Crystal & Symmetry & Functional & Result & lab value \\
\hline
CdCl2-type CoCl2 & R-3m & GGA-PBEsol & Co spin moment 2.38 Bohr magnetons & ordered moment = 3 μB (for Co, neutron diffraction) \\
ThOTe & P4/nmm, no. 129 & rVV10 & V/N 22.6 Å^3/atom & volume = 21.47 Å³/atom (diffraction) \\